[PBEsol+D3(BJ)] monoclinic silver tetrachloroaurate (space group C2/m), uniaxial strain ε = +1.5% along [001]: computed minimum direct band gap = 0.841 eV
[DFT-PBEsol] orthorhombic Sr3SiO (space group Imma), (100) in-plane biaxial strain of +0.5% (remark: doubtful: the gap is so narrow that the bands may be crossed or inverted): computed minimum direct band gap = 0.071 eV; vs observed: Sr3SiO (Pnma): optical gap = 0.84 eV (from a Tauc plot for a direct gap, at room temperature, by diffuse reflectance, on a pressed powder)
[r2SCANh] hexagonal barium selenide (space group P63/mmc): V/N = 36.2 Å3/atom; vs observed: BaSe (Fm-3m): volume = 35.94 Å³/atom (diffraction)
[DFT-r2SCAN] cubic Sr3SnS (strontium tin sulfide) (space group Pm-3m): Voigt–Reuss–Hill shear modulus = 25.41 GPa, Hill-averaged Young's modulus = 61.40 GPa, elastic stiffness c11 = 91.49 GPa, elastic stiffness c12 = 6.88 GPa, elastic stiffness c44 = 17.83 GPa
[DFT-PBEsol] hexagonal niobium diboride (space group P6/mmm), with the lattice vectors of WB2: elastic stiffness c13 = 263.5 GPa, elastic stiffness c33 = 471.6 GPa, elastic stiffness c44 = 272.6 GPa, polycrystalline Poisson's ratio ν (Hill average) = 0.230, polycrystalline longitudinal sound velocity = 9.637 km s⁻¹, isotropic aggregate VS = 5.707 km s⁻¹
[DFT-r2SCAN] Mn5Cu (space group Cmmm): D(E) averaged from about 0.4 eV below to about 0.4 eV above EF = 0.709 states/eV per atom, Voigt–Reuss–Hill shear modulus = 50.17 GPa, Hill-averaged Young's modulus = 124.8 GPa, maximum site-projected spin moment = 3.955 μB, polycrystalline Poisson's ratio ν (Hill average) = 0.244, polycrystalline longitudinal sound velocity = 4.713 km s⁻¹
[rVV10] triclinic C7H7ClO4 (space group P-1), P = 0.5 GPa (remark: doubtful: two programs disagree under rVV10): conduction-band effective mass = 6.48 m_0
[DFT-PBEsol] orthorhombic InCuO (indium copper oxide) (space group Cmme), P = 2.5 GPa (remark: doubtful: it relaxed to a cell whose proportions differ from the given one's by over 8%): V/N = 15.6 Å3/atom
[DFT-PBEsol] tetragonal Sr2GaNbO6 (strontium gallium niobium oxide) (space group I4/m): Voigt–Reuss–Hill shear modulus = 58.44 GPa, Hill-averaged Young's modulus = 157.4 GPa, elastic stiffness c11 = 288.4 GPa, elastic stiffness c12 = 88.38 GPa, elastic stiffness c13 = 125.3 GPa
[MACE-MPA-0 (machine-learned potential)] rhombohedral ordered Ga0.375Al0.625P0.875As0.125 (space group R3m), (0001) in-plane biaxial strain of +1.5%: elastic strain energy = 5.375 meV per atom, average in-plane normal stress (+ tensile, − compressive) = 2.674 GPa
[RPA@r2SCAN] cubic H8P2ClF (space group F-43m): E_f = -0.31 eV atom⁻¹
[DFT-r2SCAN] monoclinic CaOF (space group C2/m), (001) in-plane biaxial strain of +1.2%: conduction-band effective mass = 1.31 m_0